Al₃P₂As (P3m1) was studied in r2SCAN, where its volume equals 21.3 Å³/atom. Within r2SCAN, ordered Ta₀.₅Nb₀.₅C (P6̄m2) is found to have an elastic constant C13 of 138.1 GPa, an elastic constant C33 of 746.8 GPa, an elastic constant C44 of 53.06 GPa, a Poisson's ratio (Hill average) of 0.322, a longitudinal speed of sound in a polycrystal of 6.472 km/s and a transverse speed of sound in a polycrystal of 3.315 km/s. L12 ScPt3 (Pm-3m) was studied in r2SCAN, where its volume equals 15.7 Å³/atom. Measurements on it find a volume of 15.50 Å³/atom (diffraction). Within PBE, ordered Zr₀.₂₅Ti₀.₇₅C (Pm3̄m) is found to have a density of states within about 0.4 eV of the Fermi level of 0.167 states/eV per atom and an energy of mixing from ZrC and TiC in the Fm-3m structure of 70.83 meV/atom.